Simulation summary

CdHg2SeTe2 (P3m1), Cl substituting for Se, 1 in 4 by DFT-PBEsol → unit-cell parameter a 4.577 Å, lattice constant c 10.98 Å, average bond length at the dopant site (4 nearest neighbors) 2.957 Å, relative change in volume per atom 1.877 %
GeSiO4 (I-4), Al replacing Ge (Al_Ge), 1 in 5 by DFT-PBE → unit-cell parameter a 5.071 Å, lattice constant c 7.587 Å, average bond length at the dopant site (4 nearest neighbors) 1.753 Å, relative change in volume per atom 2.962 %
LaCu2Si2 (I4/mmm), As substituting for Si, 1 in 10 by DFT-r2SCAN → unit-cell parameter a 4.159 Å, lattice constant c 9.913 Å, average bond length at the dopant site (5 nearest neighbors) 2.552 Å, relative change in volume per atom 0.709 %
Sn3Ge9Si4 (P3m1), B replacing Si (B_Si) (next to 1 Ge and 3 Sn), 25% B by DFT-PBEsol → unit-cell parameter a 3.990 Å, lattice constant c 26.64 Å, average bond length at the dopant site (4 nearest neighbors) 2.297 Å, relative change in volume per atom -5.058 %
MnZnS2, (110)-oriented film, about 7 Å thick ({100} on the underlying cubic axes) by DFT (LDA) → unit-cell parameter a 4.892 Å, lattice constant b 4.975 Å, average nearest-neighbour interatomic distance 2.418 Å, thickness between the outermost atoms 5.125 Å
ScSbSeTe2 (R3m) by PBE+D3(BJ) → unit-cell parameter a 4.056 Å, lattice constant c 29.20 Å, mass per unit volume 5.996 g/cm3, average nearest-neighbour interatomic distance 2.861 Å, mean interlayer spacing ⟨d⟩ 9.735 Å
Al2Si2O7, (001)-oriented film, about 9 Å thick (on the ordered crystal's own axes) by DFT-PBEsol → unit-cell parameter a 5.173 Å, lattice constant b 5.173 Å, average nearest-neighbour interatomic distance 1.643 Å, thickness between the outermost atoms 7.205 Å
VSSe (P3m1) by PBE+D3(BJ) → unit-cell parameter a 3.216 Å, lattice constant c 17.53 Å, mass per unit volume 5.141 g/cm3, average nearest-neighbour interatomic distance 2.380 Å, mean interlayer spacing ⟨d⟩ 5.843 Å
InGaSb2 (P3m1), Cd substituting for In, 1 in 9 by DFT-r2SCAN → unit-cell parameter a 4.459 Å, lattice constant c 7.403 Å, average bond length at the dopant site (4 nearest neighbors) 2.775 Å, relative change in volume per atom -0.636 %
InN (F-43m) by DFT-PBEsol → unit-cell parameter a 4.978 Å, mass per unit volume 6.937 g/cm3, average nearest-neighbour interatomic distance 2.156 Å, smallest interatomic separation 2.156 Å; vs experimental value: a = 4.98 Å (3C, 298 K), density = 6.97 g/cm³ (cubic, X-ray)
CaCdS2O8 (Amm2) by DFT-PBEsol → unit-cell parameter a 6.937 Å, lattice constant b 6.911 Å, lattice constant c 6.210 Å, mass per unit volume 3.844 g/cm3, average nearest-neighbour interatomic distance 1.624 Å, smallest interatomic separation 1.484 Å
TiSn2S6 (P-3m1), Ta replacing Ti (Ta_Ti), 1 in 4 by PBE+D3(BJ) → unit-cell parameter a 3.574 Å, lattice constant c 17.24 Å, average bond length at the dopant site (6 nearest neighbors) 2.481 Å, relative change in volume per atom -0.072 %
TiCrC2 (R-3m), Fe replacing Cr (Fe_Cr), 1 in 7 by DFT-PBEsol → unit-cell parameter a 2.940 Å, lattice constant c 14.31 Å, average bond length at the dopant site (6 nearest neighbors) 2.023 Å, relative change in volume per atom -0.039 %
chalcopyrite CuInSe2 by DFT-PBE → unit-cell parameter a 5.869 Å, lattice constant c 11.81 Å, mass per unit volume 5.492 g/cm3, average nearest-neighbour interatomic distance 2.498 Å, average bond length from In to its 4 closest atoms 2.658 Å; vs experimental value: a = 5.773, c = 11.55 Å, density = 5.75 g/cm³
BaSrTa2O6 (P4/mmm) by DFT-PBE → unit-cell parameter a 4.100 Å, lattice constant c 8.177 Å
WMo3SSe7 (P3m1), Ta replacing Mo (Ta_Mo) (site 1 of 3), 1 in 9 by rev-vdW-DF2 → unit-cell parameter a 3.301 Å, lattice constant c 25.79 Å, average bond length at the dopant site (6 nearest neighbors) 2.519 Å, relative change in volume per atom 0.405 %
SnPt2Se6 (P-3m1), Sb replacing Se (Sb_Se) (site 1 of 3), 1 in 24 by r²SCAN+D3(BJ) → unit-cell parameter a 3.778 Å, lattice constant c 16.52 Å, average bond length at the dopant site (3 nearest neighbors) 2.627 Å, relative change in volume per atom -0.345 %
WMo3N4 (Fmm2) by DFT-PBEsol → unit-cell parameter a 5.668 Å, lattice constant b 5.688 Å, lattice constant c 9.858 Å
Zr3GeO8 (I-42m) by DFT-r2SCAN → unit-cell parameter a 5.019 Å, lattice constant c 10.49 Å; vs experimental value: a = 5.005, c = 10.452 Å (diffraction)
PtSeTe (P3m1), Sb substituting for Te, 25% Sb by DFT-PBEsol → unit-cell parameter a 3.907 Å, lattice constant c 4.925 Å, relative change in volume per atom -0.637 %
Cr3NiSb4 (P-3m1) by DFT-PBEsol → unit-cell parameter a 3.949 Å, lattice constant c 11.09 Å
Ca3PI3 (I4132), Se replacing I (Se_I), 1 in 12 by DFT-PBEsol → unit-cell parameter a 12.14 Å, average bond length at the dopant site (4 nearest neighbors) 2.873 Å, relative change in volume per atom -1.081 %
GaB2N2As (Cm) by DFT (LDA) → unit-cell parameter a 9.775 Å, lattice constant b 3.019 Å, lattice constant c 4.387 Å
Mo2S3Se (P-6m2) by PBE+D3(BJ) → unit-cell parameter a 3.179 Å, lattice constant c 24.47 Å
NbMoCSi (P3m1), B replacing C (B_C), 11.1% B by DFT-r2SCAN → unit-cell parameter a 3.005 Å, lattice constant c 6.789 Å, average bond length at the dopant site (6 nearest neighbors) 2.278 Å, relative change in volume per atom 0.470 %
Al2S3 (Cc), Cl substituting for S (site 3 of 3), 1 in 18 by DFT-PBE → unit-cell parameter a 11.46 Å, lattice constant b 6.661 Å, lattice constant c 7.041 Å, average bond length at the dopant site (2 nearest neighbors) 2.444 Å, relative change in volume per atom 1.711 %
HfZrTiN3 (P3m1), F replacing N (F_N) (site 4 of 6), 5.56% F by DFT (LDA) → unit-cell parameter a 3.123 Å, lattice constant c 15.27 Å, average bond length at the dopant site (6 nearest neighbors) 2.387 Å, relative change in volume per atom 1.025 %
InGa3Se2S2 (P3m1), I replacing S (I_S) (next to 3 In), 1 in 8 by PBE+D3(BJ) → unit-cell parameter a 3.767 Å, lattice constant c 16.14 Å, average bond length at the dopant site (3 nearest neighbors) 2.963 Å, relative change in volume per atom 2.563 %
3R-CaGe2 (R-3m) by DFT-r2SCAN → unit-cell parameter a 3.975 Å, lattice constant c 15.73 Å, mass per unit volume 4.289 g/cm3, average nearest-neighbour interatomic distance 2.726 Å, average bond length from Ge to its 3 closest atoms 2.543 Å
InNa3O2 (Pmmm), Cd replacing In (Cd_In), 1 in 4 by DFT-r2SCAN → unit-cell parameter a 3.385 Å, lattice constant b 4.409 Å, lattice constant c 6.861 Å, average bond length at the dopant site (2 nearest neighbors) 2.008 Å, relative change in volume per atom 0.401 %
GaAl2Sb2As (Cm) by DFT-r2SCAN → unit-cell parameter a 7.349 Å, lattice constant b 12.75 Å, lattice constant c 4.250 Å
Bi2SSe2 (R-3m) by PBE+D3(BJ) → unit-cell parameter a 4.092 Å, lattice constant c 28.04 Å, mass per unit volume 7.448 g/cm3, average nearest-neighbour interatomic distance 2.876 Å, mean interlayer spacing ⟨d⟩ 9.348 Å